Computed values

monoclinic Ba<sub>3</sub>SrSn<sub>2</sub>O<sub>8</sub> (Cm) by DFT (LDA) => theoretical band-gap energy 2.6 eV
rhombohedral Cd<sub>5</sub>ZnTe<sub>6</sub> (R3), substitutional Cl impurity at the Te site (site 3 of 4), 1 in 12 by DFT-r2SCAN => substitution energy 0.6 eV
monoclinic La<sub>2</sub>NiGeO<sub>6</sub> (C2/m), neutral missing La atom, 30-atom cell by r2SCANh (remark: not the ground state) => theoretical max. energy gap near E<sub>F</sub> 0.589 eV, theoretical highest occupied to lowest unoccupied eigenvalue gap 0.589 eV, total spin magnetic moment of the cell 3 Bohr magnetons, maximum local spin moment 1.120 Bohr magnetons
WSe3O12 (R-3) by SevenNet-l3i5 (machine-learned potential) => incompressibility 106 GPa
orthorhombic NbW<sub>3</sub>Se<sub>8</sub> (Imm2) by r2SCAN+rVV10 => a-axis lattice constant 3.343 Å, b 26.02 Å, length of lattice vector c 5.789 Å
Al2V2O7 (C2/c), (001) surface, 14.5 Å film by DFT-HSE06 => theoretical band-gap energy 1.7 eV
(110)-oriented tetragonal ScRuIn surface (I4mm), 11.8 Å film by vdW-DF3-opt1 => work function φ 4.3 eV
monoclinic CaOBr (C2/m), ultrathin sheet, 3 layers by rVV10 => valence band maximum below the vacuum level 7.5 eV
Sc3InGaN5 (R3m), neutral N vacancy (site 4 of 5), 40-atom cell, from the pure elements by DFT-HSE06 (remark: doubtful: it includes the strain energy of another functional's geometry) => E<sub>form</sub> 2.9 eV
monoclinic BaIn<sub>3</sub>Bi<sub>2</sub> (C2/m) by rev-vdW-DF2 => formation energy -0.3 eV atom⁻¹
(110)-oriented tetragonal ordered Zr<sub>0.5</sub>Ti<sub>0.5</sub>Fe surface (P4/mmm), 10.7 Å film by DFT-r2SCAN (remark: doubtful) => total magnetic moment per atom 0.4 μB/atom
orthorhombic ScNiGa<sub>2</sub> (Cmcm) by DFT-r2SCAN => a-axis lattice constant 4.010 Å, b 9.517 Å, length of lattice vector c 6.412 Å, ρ 6.598 g/cc, mean NN distance 2.490 Å, average distance between Sc and its 13 nearest neighbours 2.952 Å [measured: a = 4.037, b = 9.552, c = 6.467 Å (diffraction, on the paper's own axes)]